DFT results

compound  symmetry  theory  volume [A^3/atom]  measured
Ba1 Cl1 O2 Sb1  Cmcm  r²SCAN+rVV10  20.6  volume = 20.63 Å³/atom (diffraction)